Computed values

formula	symmetry	system	functional	remark	result	lab value
MnCo2Al3	I4/mmm	-	PET-OMat-S (machine-learned potential)	-	volume 12.0 Å³ per atom	-
C₆F₈O₄	P1̄, no. 2	under uniaxial strain of -1.5% in the [100] direction	rVV10	-	energy relative to the unstrained cell 0.178 meV/atom; uniaxial stress, positive in tension -0.329 GPa	-
K₅AgO₂Se	P4/mmm, no. 123	-	HSE06	-	density 2.667 g/cm³; mean distance to the nearest neighbour 2.531 Å; lattice constant a 5.276 Å; lattice constant c 9.268 Å; mean distance from the Se site to its 12 nearest neighbours 3.560 Å	-
rhombohedral perovskite LaNiO₃	-	-	r2SCAN+SOC	-	volume 11.1 Å³ per atom	volume = 11.25 Å³/atom (diffraction)
CrWO₄	P1̄, no. 2	-	PBEsol	-	density of states within about 0.4 eV of the Fermi level 0.219 states/eV per atom; spin polarisation near the Fermi level 42.84 %; largest spin moment on one atom 2.669 μB	-
ZrW₃O₈	Cm, no. 8	-	HSE06	-	calculated band gap 0.00 eV	-
BaAg₂SiO₃Se	Cmm2, no. 35	(100) plane strained biaxially by -1%	PET-MAD-S 1.6 (machine-learned potential)	-	energy relative to the unstrained cell 1.032 meV/atom; mean in-plane stress, positive in tension -0.941 GPa	-
Cu₂TlAlSe₄	C2, no. 5	-	PBEsol	-	energy relative to the I-42m order 2.707 meV/atom	-
ordered TiSe₁.₅Te₀.₅	P3m1, no. 156	in the unit cell of Mo₂Se₃Te	r2SCAN+rVV10	-	density of states within about 0.2 eV of the Fermi level 0.490 states/eV per atom	-
CH₄N₂S	P2₁2₁2, no. 18	-	HSE06+D3(BJ)	-	mean electron effective mass 1.17 electron masses	-
Mo₄Ir₂PtAg	Pmm2, no. 25	(001) plane strained biaxially by +1.5%	r2SCAN-L	-	density of states within about 0.2 eV of the Fermi level 0.600 states/eV per atom	-
Li₄RuO₄	I4/m, no. 87	-	PBEsol	-	transverse speed of sound in a polycrystal 2.881 km/s; elastic Debye temperature 444.7 K	-
Cs2ThBr6	Fm-3m	on the lattice of Cs2ThI6	HSE06	doubtful	hole mass (harmonic mean over directions) 2.823 m_e	-
GeBi₂Sb₂Se₇	P3̄m1, no. 164	-	r2SCAN+rVV10	-	hole mass (harmonic mean over directions) 0.247 m_e	-
KTaI₆	C2/m, no. 12	-	rev-vdW-DF2	-	volume 41.5 Å³ per atom	-
ordered Cd₀.₇₅Mg₀.₂₅S₀.₇₅Se₀.₂₅	Amm2, no. 38	-	PBEsol	-	onset of strong absorption (10 per μm) 2.759 eV; reflectance at 589 nm 20.86 %; refractive index at 589 nm 2.659; extinction coefficient at 589 nm 0.225; refractive index at 193 nm 2.115; extinction coefficient at 193 nm 1.604	-